First-principles data

We ran r²SCAN on SnNiAuIn (C2/m) and found that its calculated band gap is 0.00 eV. We ran HSE06 on the Hg₄MgSTe₄ (100) surface (Imm2) (9.1 Å thick) and found that its calculated band gap is 1.16 eV. When SnPb₂STe₂ (P-3m1) is calculated with LDA, the calculated band gap is 0.22 eV. We ran HSE06 on ScTe (P4/nmm) and found that its calculated band gap is 0.00 eV. We ran HSE06 on Cu₂BaSi (C2/m) and found that its calculated band gap is 0.00 eV. We ran HSE06+D3(BJ) on YClBr₂ (C2/m) and found that its calculated band gap is 5.05 eV. We ran SCAN+rVV10 on the InNi₂CoSb (11-20) surface (P-6m2) (4.1 Å thick) and found that its calculated band gap is 0.00 eV. When SnCaP₂O₈ (C2/m) is calculated with PBEsol, the calculated band gap is 3.46 eV. When Al₈Mo₃ (C2/m) is calculated with PBEsol, the calculated band gap is 0.00 eV. We ran HLE17 on the MoWNb (110) surface (C2/m) (7.8 Å thick) and found that its calculated band gap is 0.00 eV. We ran r²SCAN on the Cu₂BaSe₂ (11-20) surface (P-3m1) (8.3 Å thick) and found that its calculated band gap is 1.27 eV. Measurements on bulk Cu2BaSe2 (Pnma) find a band gap of 1.63 eV (diffuse reflectance). We ran HSE06+D3 on MgCaP₂Te₃Se₃ (P1) and found that its calculated band gap is 2.28 eV. We ran HISS on Pd₄ZrCa₃ (P4/mmm) and found that its calculated band gap is 0.00 eV. We ran HSE06 on the (10-10) surface of BaRh2In (R-3m) (8.0 Å film) and found that its calculated band gap is 0.00 eV. We ran PBEsol on Ga₅As₃Se₃ (Pmm2) and found that its calculated band gap is 0.40 eV. Measurements on Ga2.5As1.5Se1.5 (alloy, sphalerite, F-43m) find a band gap of 1.6 eV (conductivity and Hall vs temperature). We ran HSE06 on Mn₃Ti₂Te₄ (Cm) (remark: doubtful) and found that its calculated band gap is 0.00 eV. When the Na₃H₂I (100) surface (Immm) (8.6 Å thick) is calculated with HSE06, the calculated band gap is 4.50 eV. When the Ni₄TiP₂ (001) surface (P4₂/mnm) (8.8 Å thick) is calculated with PBEsol, the calculated band gap is 0.00 eV. We ran HSE06 on the AuZrGe₂ (101) surface (P4/nmm) (14.4 Å thick) and found that its calculated band gap is 0.00 eV. We ran r2SCAN+SOC on the PtCa₂As₂ (001) surface (C2/m) (9.6 Å thick) and found that its calculated band gap is 0.00 eV. When double perovskite NbInSr₂O₆ (P2₁/c) is calculated with HSE06, the calculated band gap is 5.34 eV. When Ag₃CuSc₂ (P4mm) is calculated with PBEsol, the calculated band gap is 0.00 eV. When the Zn₆Se₅Te (10-10) surface (P31m) (18.1 Å thick) is calculated with LDA, the calculated band gap is 1.34 eV. When Al₄C₃ (C2/m) is calculated with r²SCAN, the calculated band gap is 1.69 eV. Experimentally, Al4C3 (R-3m) has a band gap of 3.0 eV (approximate value).